DFT results

Crystal  Space group  System  Theory  Isotropic aggregate V<sub>P</sub> [km/s]  v<sub>t</sub> (polycrystal) [km/s]  Θ<sub>D</sub> (elastic) [K]  experiment
Y3TlZn2  P-3m1  -  PBEsol  4.004  2.221  257.5  -
L12 LuPt<sub>3</sub>  Pm-3m, cubic  -  PET-OMAD-S (machine-learned potential)  3.970  2.097  274.6  -
Cs<sub>2</sub>AgBiBr<sub>6</sub> double perovskite  -  -  PET-OMAD-S (machine-learned potential)  2.734  1.357  138.6  -
TiNbMoRh  F-43m, cubic  -  SevenNet-0 (machine-learned potential)  5.262  1.780  239.7  -
Li<sub>3</sub>Sb  Fm-3m, cubic  -1.6% uniaxial strain along [110]  PBEsol  4.564  2.851  364.2  -
Pt  Fm-3m  at 5 GPa  PET-OMAD-S (machine-learned potential)  4.012  1.453  200.5  Pt (Fm-3m) at ambient pressure: longitudinal speed of sound 3.96 km/s (298 K), transverse speed of sound 1730 m/s (293 K); Pt (fcc, Fm-3m) at ambient pressure: Debye temperature 234 K (bulk value)
HfTiN  Pmn2<sub>1</sub>, orthorhombic  -  PBEsol  5.982  3.351  465.6  -
MoRuSi  F-43m, cubic  -  PET-OMAD-S (machine-learned potential)  6.430  3.096  412.5  -
ZnTe  F-43m  +1% uniaxial strain along [111]  PBEsol  3.810  2.054  224.7  unstrained ZnTe (F-43m): longitudinal speed of sound 3.8 km/s (298 K), Debye temperature 219.3 K (calorimetric, extrapolated to 0 K)
B3 AlAs  -  -  LDA  5.878  3.302  388.2  longitudinal speed of sound 5.7 km/s (approximate, derived from GaAs/AlAs superlattice line frequencies with elastic model, along growth axis, Raman folded acoustic phonons), Debye temperature 417 K (cubic, 300 K)
antifluorite Na<sub>2</sub>Te  -  -1% uniaxial strain along [001]  PBEsol  3.429  1.935  202.6  -
AlBN<sub>2</sub>  Cm, monoclinic  -  PET-OMAD-S (machine-learned potential)  11.87  6.992  1149  -
cubic Rb<sub>2</sub>Te  -  -  PET-OMAD-S (machine-learned potential)  2.477  1.338  120.8  -
rock-salt YS  Fm-3m  at 1.5 GPa  PET-OMAD-S (machine-learned potential)  5.651  2.908  357.0  YS (Fm-3m) at ambient pressure: longitudinal speed of sound 5.794 km/s (single crystal, isotropic average of ultrasonic single-crystal elastic constants), Debye temperature 358 K (single crystal, calorimetric, low-temperature specific heat); YS (NaCl type, Fm-3m) at ambient pressure: transverse speed of sound 3181 m/s, or 3.181 km/s (polycrystal)
face-centered cubic Rh  -  at 15 GPa  PET-OMAD-S (machine-learned potential)  7.115  4.033  569.9  Rh (Fm-3m) at ambient pressure: longitudinal speed of sound 6190 m/s, transverse speed of sound 3.64 km/s (polycrystal), Debye temperature 480 K (0 K)
Ta  Im-3m  at 4 GPa  PET-OMAD-S (machine-learned potential)  3.623  1.264  165.5  Ta (Im-3m) at ambient pressure: longitudinal speed of sound 4240 m/s, or 4.24 km/s (293 K), transverse speed of sound 2036 m/s, or 2.036 km/s (293 K), Debye temperature 245 K (representative value)
ordered Sr<sub>0.5</sub>Ca<sub>0.5</sub>Fe<sub>2</sub>As<sub>2</sub>  Cmmm, orthorhombic  -  PBEsol  5.086  3.018  391.1  -
B<sub>3</sub>N<sub>2</sub>P  I-4m2, tetragonal  +1% biaxial strain in the (100) plane  PBEsol  13.37  8.678  1433  -
rock-salt HfB  Fm-3m, cubic  -  PET-OMAD-S (machine-learned potential)  5.303  3.068  423.0  -
cristobalite-like BPO<sub>4</sub>  -  +1.5% biaxial strain in the (110) plane  PBEsol  7.019  4.718  691.4  -
Ca2TeS  P4/mmm  -  PBEsol  4.925  2.905  319.0  -
ordered Zr<sub>0.25</sub>Hf<sub>0.75</sub>N  Pm-3m, cubic  -  PET-OMAD-S (machine-learned potential)  6.160  3.534  518.3  -
Al<sub>2</sub>PN  P-4m2, tetragonal  -  PBEsol  8.563  4.632  627.5  -
rock-salt YN  Fm-3m  -  PET-OMAD-S (machine-learned potential)  7.301  4.505  609.4  -